DFT results

| Crystal | Space group | System | Theory | Remark | V/N [A^3/atom] | observed |
|---|---|---|---|---|---|---|
| tetragonal LiCuSO4 | No. 82 | - | PBEsol | - | 12 | - |
| trigonal NbTi2S2Se4 | No. 156 | - | rev-vdW-DF2 | - | 21 | - |
| orthorhombic Y6Rh2Al5ZnGe4 | No. 38 | - | HSE06 | - | 20 | - |
| tetragonal Cu2ZnGeTe4 | No. 82 | - | r2SCAN | - | 27 | - |
| rhombohedral AgCN | No. 160 | ε_biax = -0.5% in the (11-20) plane | PET-OMAD-S+D3(BJ) (machine-learned potential) | doubtful: it relaxed to a cell whose proportions differ from the given one's by over 8% | 16 | - |
| MoB-type WB | - | +3% uniaxial strain parallel to [100] | r2SCAN | - | 11 | unstrained WB (I41/amd): volume 10.27 Å³/atom (diffraction) |
| rhombohedral Zr3Ta4C7 | No. 160 | ε_biax = -1.5% in the (0001) plane | MACE-MPA-0 (machine-learned potential) | - | 12 | - |
| FeCo3 | Pmmn | at 7.5 GPa | PBEsol | - | 10 | - |
| orthorhombic SrLi2Ag | No. 63 | - | HSE06 | - | 27 | - |
| orthorhombic Ca4ZnTe4S | No. 71 | - | HSE06 | - | 29 | - |
| orthorhombic Li2Ba2AsBi | No. 40 | - | PET-OMAD-S (machine-learned potential) | - | 29 | - |
| monoclinic Bi4Te4SeS | No. 10 | - | HSE06+D3 | - | 32 | - |
| rhombohedral Ti7Ni6 | No. 166 | - | PBEsol | - | 13 | - |
| tetragonal SnGe3Pb6 | No. 119 | - | TPSS | - | 36 | - |
| cubic CuCr5Se8 | No. 216 | ε_biax = -2.4% in the (001) plane | r2SCAN | - | 20 | - |
| cubic Lu6In2O | No. 225 | - | r2SCAN | - | 23 | - |
| trigonal NbMoTe4 | No. 164 | - | r²SCAN+rVV10 | - | 27 | - |
| triclinic C10H12As2O4 | No. 2 | - | HSE06+D3(BJ) | - | 11 | - |
| BaGa2B2Se7 | R32 | - | PBEsol | - | 32 | - |
| trigonal Ca2PdAu3In2 | No. 156 | under 4 GPa pressure | r²SCAN+SOC | - | 21 | - |
| trigonal La3Ga5SnO14 | No. 150 | - | HSE06 | - | 13 | volume 13.19 Å³/atom (diffraction) |
| tetragonal HgPbS2 | No. 115 | - | vdW-DF-cx | - | 30 | - |
| Zr2IrNiGe4 | Pm | - | PBEsol | - | 17 | - |
| monoclinic CaCdAs | No. 12 | - | r2SCAN | - | 26 | - |